1. CeSn$_{3}$ (space group Pm$\bar{3}$m, #221): rVV10 bulk modulus B$_{0}$ 55 GPa; vs measured: bulk modulus = 54 GPa
2. spinel ZnGa$_{2}$O$_{4}$: PBEsol, Reuss's bound at 300 K, on the crystal relaxed again in that bulk modulus B$_{0}$ 180 GPa; vs measured: bulk modulus = 233 GPa (spinel)
3. CaZn$_{2}$ (space group Imma, #74): r²SCAN+D4 bulk modulus B$_{0}$ 52 GPa
4. portlandite Ca(OH)$_{2}$: r²SCANh bulk modulus B$_{0}$ 37 GPa; vs measured: bulk modulus = 33 GPa
5. Rb$_{2}$CuCl$_{4}$ (space group Cmce, #64): r²SCAN+rVV10, Reuss's bound at 300 K bulk modulus B$_{0}$ 17 GPa
6. NbIr (space group P4/mmm, #123): RPBE bulk modulus B$_{0}$ 249 GPa; vs measured: bulk modulus = 301 GPa (CuAu type)
7. alpha-Al2O3 (space group R-3c): MS2 bulk modulus B$_{0}$ 256 GPa; vs measured: bulk modulus = 250 GPa (ceramic, hot-pressed, density 3.92 g/cm3, ultrasonic velocity)
8. perovskite YTiO$_{3}$: B3LYP, Reuss's bound, as under hydrostatic pressure bulk modulus B$_{0}$ 166 GPa; vs measured: bulk modulus = 163 GPa (orthorhombic perovskite (GdFeO3 type), 295 K, synchrotron powder XRD in diamond-anvil cell)
9. CuMnO2 (space group C2/m): optB88-vdW, Reuss's bound, as under hydrostatic pressure bulk modulus B$_{0}$ 103 GPa; vs measured: bulk modulus = 116 GPa (monoclinic distorted delafossite, powder, synchrotron XRD in diamond anvil cell)
10. α-Mg3Bi2 (space group P-3m1): LAK bulk modulus B$_{0}$ 35 GPa; vs measured: bulk modulus = 37 GPa (trigonal CaAl2Si2-type, 300 K, equation of state fit to powder XRD)
11. DyVO4 (space group I41/amd): PBEsol bulk modulus B$_{0}$ 143 GPa; vs measured: bulk modulus = 140 GPa (from the elastic constants)
12. diamond-cubic Ge: B3LYP bulk modulus B$_{0}$ 61 GPa; vs measured: bulk modulus = 77.2 GPa (isothermal)
13. Be4Si2O7(OH)2 (space group Cmc21): PBE+D3 bulk modulus B$_{0}$ 70 GPa; vs measured: bulk modulus = 70 GPa (bertrandite, single crystal, isothermal, static compression)
14. Ti$_{3}$SiC$_{2}$ (space group P6$_{3}$/mmc, #194): vdW-DF2 bulk modulus B$_{0}$ 159 GPa; vs measured: bulk modulus = 206 GPa (diamond-anvil cell XRD)
15. α-NbO2 (space group I41/a): BEEF-vdW bulk modulus B$_{0}$ 201 GPa; vs measured: bulk modulus = 236 GPa (distorted rutile (alpha), single crystal, ultrasonic measurements)
16. perovskite SmScO$_{3}$: HSE06 bulk modulus B$_{0}$ 177 GPa